Computed values

DFT (r2SCAN) run on BaTiO3 in Amm2 finished: mass per unit volume = 5.964 g/cm³, average nearest-neighbor distance = 2.077 angstrom, lattice parameter a = 3.975 angstrom, cell parameter along the b axis = 5.704 angstrom, lattice parameter c = 5.728 angstrom, shortest Ti nearest-neighbor distance = 1.871 angstrom [observed: a = 3.99, b = 5.669, c = 5.682 Å (diffraction, on the paper's own axes); BaTiO3 (phase not stated): density 5.9 g/cm³ (described as isotropic)]
DFT (PBE) run on PbTi2NbO6 in No. 123 finished: mass per unit volume = 6.835 g/cm³, average nearest-neighbor distance = 2.088 angstrom, lattice parameter a = 3.915 angstrom, lattice parameter c = 7.796 angstrom, average distance from the Nb site to its 12 nearest neighbors = 2.667 angstrom
DFT (PBE) run on HfZrTi2O8 in No. 119 finished: mass per unit volume = 5.487 g/cm³, average nearest-neighbor distance = 1.862 angstrom, lattice parameter a = 6.823 angstrom, lattice parameter c = 6.416 angstrom, average distance from the Ti site to its 4 nearest neighbors = 1.811 angstrom
DFT (PBEsol) run on Ru3NiSi8 in No. 65 finished: mass per unit volume = 5.657 g/cm³, average nearest-neighbor distance = 2.365 angstrom, average distance from the Ru site to its 8 nearest neighbors = 2.435 angstrom
DFT (PBEsol) run on Ru4Ge3Sn in No. 146 finished: mass per unit volume = 10.38 g/cm³, average nearest-neighbor distance = 2.493 angstrom, lattice parameter a = 6.875 angstrom, lattice parameter c = 8.684 angstrom, average distance from the Sn site to its 4 nearest neighbors = 2.593 angstrom
DFT (PBEsol) run on sodium peroxide in No. 131 finished: mass per unit volume = 1.968 g/cm³, average nearest-neighbor distance = 2.144 angstrom, lattice parameter a = 4.020 angstrom, lattice parameter c = 4.071 angstrom, average distance from the Na site to its 4 nearest neighbors = 2.253 angstrom [observed: NaO (hexagonal, P-62m): density 2.6 g/cm³]
rVV10 run on TaNbSe3Te in No. 156 finished: mass per unit volume = 7.273 g/cm³, average nearest-neighbor distance = 2.670 angstrom, lattice parameter a = 3.554 angstrom, lattice parameter c = 13.32 angstrom, average distance from the Nb site to its 6 nearest neighbors = 2.730 angstrom
DFT (PBEsol) run on KScHf2Se6 in No. 38 finished: mass per unit volume = 5.480 g/cm³, average nearest-neighbor distance = 2.668 angstrom, lattice parameter a = 10.20 angstrom, cell parameter along the b axis = 7.267 angstrom, lattice parameter c = 7.479 angstrom, average distance from the Sc site to its 5 nearest neighbors = 2.739 angstrom
DFT (PBE) run on Sc2O2Se in No. 139 finished: mass per unit volume = 4.426 g/cm³, average nearest-neighbor distance = 2.299 angstrom, lattice parameter a = 3.634 angstrom, lattice parameter c = 11.41 angstrom, average distance from the Sc site to its 4 nearest neighbors = 2.085 angstrom
DFT (PBEsol) run on NaInCu2O4 in Amm2 finished: mass per unit volume = 5.851 g/cm³, average nearest-neighbor distance = 1.946 angstrom, lattice parameter a = 3.820 angstrom, cell parameter along the b axis = 3.150 angstrom, lattice parameter c = 15.51 angstrom, average distance from the Na site to its 7 nearest neighbors = 2.426 angstrom
DFT (PBEsol) run on Al3InN4 in No. 139 finished: mass per unit volume = 5.487 g/cm³, average nearest-neighbor distance = 2.046 angstrom, lattice parameter a = 4.264 angstrom, lattice parameter c = 8.381 angstrom, average distance from the Al site to its 6 nearest neighbors = 2.106 angstrom
DFT-LDA run on YScN2 in No. 166 finished: mass per unit volume = 5.416 g/cm³, average nearest-neighbor distance = 2.292 angstrom